Calculated properties

r2SCAN meta-GGA run on Mo1 O8 V3 (space group Cm) finished: mean atomic volume = 12 A^3/atom
SCAN run on Br6 Cs1 Rb1 Te1 (space group F4̄3m) finished: mean atomic volume = 36 A^3/atom
GGA-PBE run on rhombohedral LaAlO₃ finished: mean atomic volume = 11 A^3/atom [expt.: volume = 11.05 Å³/atom (diffraction)]
PET-MAD-S 1.6 (machine-learned potential) run on Al12SbP3As8 (space group Cm) finished: mean atomic volume = 23 A^3/atom
GGA-PBEsol run on Co3 Ge2 Nb2 Si1 Ta1 (space group Amm2) finished: mean atomic volume = 14 A^3/atom
GGA-PBEsol run on NaAuF4 (space group I4/mcm) finished: mean atomic volume = 14 A^3/atom [expt.: volume = 13.90 Å³/atom (diffraction)]
SevenNet-l3i5 (machine-learned potential) run on InAl3O6 (space group R3) finished: mean atomic volume = 10 A^3/atom
SevenNet-l3i5 (machine-learned potential) run on zinc-blende CdSe finished: mean atomic volume = 30 A^3/atom [expt.: CdSe (P63mc): volume = 28.05 Å³/atom (diffraction)]
DFT-LDA run on S1 Te1 W1 (space group R3m) finished: mean atomic volume = 20 A^3/atom
GGA-PBE run on Al2 Ga1 S2 Te2 (space group Pm) finished: mean atomic volume = 27 A^3/atom
GGA-PBEsol run on ordered Ni₂Ge₀.₅Si₀.₅ (space group Pmn2₁) finished: mean atomic volume = 11 A^3/atom
GGA-PBEsol run on Al1 Co1 Rh1 Ti1 (space group P4mm) finished: mean atomic volume = 13 A^3/atom
LAK run on zinc-blende BP finished: mean atomic volume = 12 A^3/atom [expt.: volume = 11.68 Å³/atom (diffraction)]
DFT-LDA run on 4H-SnS₂ (space group P6₃mc) finished: mean atomic volume = 22 A^3/atom
GGA-PBEsol run on CdSb (space group Pbca) finished: mean atomic volume = 28 A^3/atom [expt.: volume = 28.46 Å³/atom (diffraction)]
PET-OMAD-S (machine-learned potential) run on In3 Ru1 (space group P4₂/mnm) finished: mean atomic volume = 22 A^3/atom
GGA-PBEsol run on CoPtNi (space group P3m1) finished: mean atomic volume = 12 A^3/atom
GGA-PBE run on Cd1 In2 Mg2 O8 Si1 (space group Cm) finished: mean atomic volume = 12 A^3/atom
PET-OMat-S (machine-learned potential) run on ordered AlAs₀.₅P₀.₅ (space group P4̄m2) finished: mean atomic volume = 22 A^3/atom
MACE-MPA-0 (machine-learned potential) run on cristobalite-type GeO₂ (space group P4₁2₁2) finished: mean atomic volume = 16 A^3/atom [expt.: GeO2 (P42/mnm): volume = 9.26 Å³/atom (diffraction)]
GGA-PBE run on ordered GaP₀.₈Sb₀.₂ (space group Imm2) finished: mean atomic volume = 22 A^3/atom
PBE+D3(BJ) run on Bi2 S3 Sb2 Se1 Te2 (space group Pm) finished: mean atomic volume = 28 A^3/atom
MACE-MPA-0 (machine-learned potential) run on ordered Mg₀.₅Zn₀.₅Se (space group R3m) finished: mean atomic volume = 25 A^3/atom
PET-MAD-S 1.6 (machine-learned potential) run on Hf1 O8 Ti1 Zr2 (space group Amm2) finished: mean atomic volume = 11 A^3/atom
GGA-PBEsol run on Cd8 S1 Se4 Te3 (space group R3m) finished: mean atomic volume = 30 A^3/atom
GGA-PBEsol run on Mg2ZnCd5O8 (space group Pm) finished: mean atomic volume = 14 A^3/atom
PET-OMAD-S (machine-learned potential) run on C1 Mo2 N1 Ti2 (space group I4̄m2) finished: mean atomic volume = 12 A^3/atom
GGA-PBEsol run on Nb3B2 (space group P4/mbm) finished: mean atomic volume = 12 A^3/atom
DFT-LDA run on Ge2 S2 Se1 Sn2 Te1 (space group Pm) finished: mean atomic volume = 24 A^3/atom
GGA-PBE run on C54 TiSi₂ (space group Fddd) finished: mean atomic volume = 14 A^3/atom [expt.: volume = 14.14 Å³/atom (diffraction)]
GGA-PBE run on ordered Sb₄Te₁.₅Se₁.₅ (space group C2/m) finished: mean atomic volume = 31 A^3/atom
GGA-PBEsol run on C1 Mo1 Ti1 (space group P3m1) finished: mean atomic volume = 12 A^3/atom